Calculated properties

B33 NiZr (Cmcm, #63) | r2SCANh | average volume per atom: 16 Å³ per atom; vs measured: volume = 16.65 Å³/atom (diffraction)
Hg3Te4Tl2 (C2/c, #15) | DFT-r2SCAN | average volume per atom: 34 Å³ per atom; vs measured: volume = 31.42 Å³/atom (293 K, diffraction)
TmAu3 (Pmmn) | BLYP | average volume per atom: 21 Å³ per atom; vs measured: volume = 18.83 Å³/atom (diffraction)
LiOH (P4/nmm) | MACE-MPA-0 (a learned potential that was trained on PBE), at its own relaxed structure and not DFT's | average volume per atom: 11 Å³ per atom; vs measured: volume = 9.08 Å³/atom (diffraction)